Computed values

GW (G0W0@PBE) predicts that SnPtS4 (P-3m1, trigonal) has a computed band gap of 1.14 eV.
HSE06 predicts that HgPbSSe (Pmm2) has a computed smallest direct gap of 1.578 eV.
PBE+D3(BJ) gives As2P5Cl3 (Cm, monoclinic) a volume of 22.1 Å³/atom.
LDA predicts that SnSi4C5 (I-4m2) (-1.5% biaxial strain in the (100) plane) has a computed band gap of 0.98 eV.
r²SCAN predicts that RbKCuBr4 (I-4m2, tetragonal) has a formation energy of -1.30 eV/atom.
PET-OMat-S (machine-learned potential) predicts that Mn4N (tetramanganese nitride) (Pm-3m, cubic) ((111) in-plane biaxial strain of +1.2%) has a volume of 10.7 Å³/atom. Experimentally, unstrained Mn4N (Pm-3m) has a volume of 11.57 Å³/atom (diffraction).
PBEsol gives Gd2SiWO8 (I-4, tetragonal) (pressurized to 8 GPa) a computed band gap of 2.85 eV.
PBEsol predicts that a 2D sheet of SnSb2Te4 (strained +1.5% along both in-plane axes) has a computed smallest direct gap of 0.762 eV.
LDA gives Si5C4Ge (R3m) a volume of 12.0 Å³/atom.
PBEsol gives Ga2AlSbAs2 (P3m1, trigonal) a computed band gap of 0.00 eV.
LAK predicts that PtFeNi2 (Pmmm, orthorhombic) (remark: not the ground state; doubtful: it includes the strain energy of another functional's geometry) has a formation energy of 0.04 eV/atom.
LDA predicts that Si5GeN8 (Pm, monoclinic) (+1.5% uniaxial deformation along [100]) has a hole mass (harmonic mean over directions) of 1.038 m_e.
PBEsol predicts that ZrTi7Si8 (Amm2, orthorhombic) ((100) in-plane biaxial strain of -2.4%) has a density of states within about 0.4 eV of the Fermi level of 0.593 states/eV per atom, an energy relative to the unstrained cell of 10.77 meV/atom and a mean in-plane stress, positive in tension of -4.772 GPa.
LDA gives a 2D sheet of GeSSe (at the lattice parameters of SnSSe) an ionization energy of 6.46 eV.
PBE+D3(BJ) predicts that NbWS3Se (P3m1, trigonal) has an elastic constant C33 of 71.08 GPa, an elastic constant C44 of 13.76 GPa and a Poisson's ratio (Hill average) of 0.245.
r²SCAN predicts that Lu4Ti3O12 (R-3, rhombohedral) (pressurized to 16 GPa) has a hole mass (harmonic mean over directions) of 0.934 m_e.
PBEsol gives PtFeCo3Ni3 (P4mm, tetragonal) ((001) in-plane biaxial strain of -1.5%) a computed band gap of 0.00 eV.
r²SCAN+rVV10 gives ScSbSe2Te (R3m, rhombohedral) (under uniaxial strain of +2.25% in the [1-100] direction, other dimensions fixed) a mean electron effective mass of 0.63 m_e.
LDA gives Bi4S3Te3 (R3m, rhombohedral) a volume of 28.7 Å³/atom.
r²SCAN predicts that Ba2LaNbO6 (Fm-3m, cubic) (remark: doubtful: it includes the strain energy of another functional's geometry) has a formation energy of -3.24 eV/atom.
SCAN gives BiRuLa2O6 (R3, rhombohedral) (pressurized to 7.5 GPa) a density of states within about 0.2 eV of the Fermi level of 0.326 states/eV per atom, a spin polarisation near the Fermi level of -99.99 % and a largest spin moment on one atom of 0.788 μB.
PET-OMat-S (machine-learned potential) predicts that Ga4PAs2Sb (Pmm2, orthorhombic) (remark: without LO-TO splitting) has a highest zone-center phonon frequency of 332 cm-1.
PET-OMat-S (machine-learned potential) gives NaScNi4Si2 (P-6m2, hexagonal) a bulk modulus of 66 GPa.
HSE06@PBE gives MgCdTe2 (P3m1, trigonal) a computed smallest direct gap of 2.081 eV.